Calculated properties

Zr₂OS₃ (#11)
functional: r2SCAN+rVV10
volume: 20.4 Å³ per atom

BaAgCuSiTe4 (I-4)
functional: r2SCAN
volume: 31.1 Å³ per atom

Ag₄Pd₄Au₂Po₄Te₇ (#12)
functional: r2SCAN+rVV10
volume: 24.3 Å³ per atom

MoAlGe (P3112)
functional: r2SCAN
volume: 15.0 Å³ per atom

LiZr₂Ge₂ (#127)
functional: r2SCAN
volume: 18.3 Å³ per atom

Ti₃Ta₄W₁₂Ru₄Os₄Sn₃ (#65)
functional: r2SCAN
volume: 15.8 Å³ per atom

Ir₂GaAl (#225)
functional: r2SCAN
volume: 13.6 Å³ per atom

ScB₂C₂ (#127)
functional: r2SCAN
volume: 9.1 Å³ per atom

CsAl3Te5 (P21/c)
functional: r2SCAN+rVV10
volume: 36.8 Å³ per atom

PtBe (P213)
functional: r2SCAN
volume: 11.8 Å³ per atom

germanium monosulfide (#63)
functional: r2SCAN+D4
volume: 24.2 Å³ per atom
observed: GeS (Pnma): volume 20.54 Å³/atom (diffraction)

TiO(SeO₃) (#14)
functional: r2SCAN+rVV10
volume: 13.8 Å³ per atom

MgInAlS₄ (#74)
functional: vdW-DF3-opt2
volume: 20.4 Å³ per atom

KBa3Mn6Ga2As8 (P-3m1)
functional: r2SCAN
volume: 24.6 Å³ per atom

nitrogen trifluoride (#217)
functional: r2SCAN+rVV10
volume: 14.2 Å³ per atom

Se₈S (#5)
functional: r2SCAN+rVV10
volume: 26.6 Å³ per atom

CaTa₂O₄ (#57)
functional: HSE06
volume: 12.5 Å³ per atom

Au3NbTe3Se (R3m)
functional: r2SCAN+rVV10
volume: 26.4 Å³ per atom

Cs2SnBr2F2 (Pnma)
functional: r2SCAN+rVV10
volume: 31.4 Å³ per atom

SmLu₂Bi₃ (#164)
functional: r2SCAN
volume: 30.9 Å³ per atom

Pt₂Ga (#139)
functional: r2SCAN
volume: 14.8 Å³ per atom
observed: Pt2Ga (Pmma): volume 14.74 Å³/atom (diffraction)

LaHSe (#194)
functional: r2SCANh
volume: 19.8 Å³ per atom

Sr₆La₂Al₄O₁₅ (#5)
functional: HSE06
volume: 15.3 Å³ per atom

SrSc4O6 (Cmcm)
functional: r2SCAN
volume: 12.1 Å³ per atom

Cs₃GaOS₂ (#14)
functional: r2SCAN
volume: 31.7 Å³ per atom

ScSbSe3 (R3m)
functional: r2SCAN+rVV10
volume: 25.5 Å³ per atom

CdTiO3 (R3c)
functional: r2SCAN
volume: 11.3 Å³ per atom
observed: CdTiO3 (Pna21): volume 11.03 Å³/atom (diffraction)

NbGaAl₄ (#182)
functional: r2SCAN
volume: 16.1 Å³ per atom

Ga3Ge2AsSe3 (P21)
functional: r2SCANh
volume: 24.2 Å³ per atom

In₄Sb₃ (#166)
functional: rev-vdW-DF2
volume: 28.7 Å³ per atom

B₂OS₂ (#194)
functional: rev-vdW-DF2
volume: 12.9 Å³ per atom

TlInN (#164), no spin
functional: r2SCAN
volume: 22.2 Å³ per atom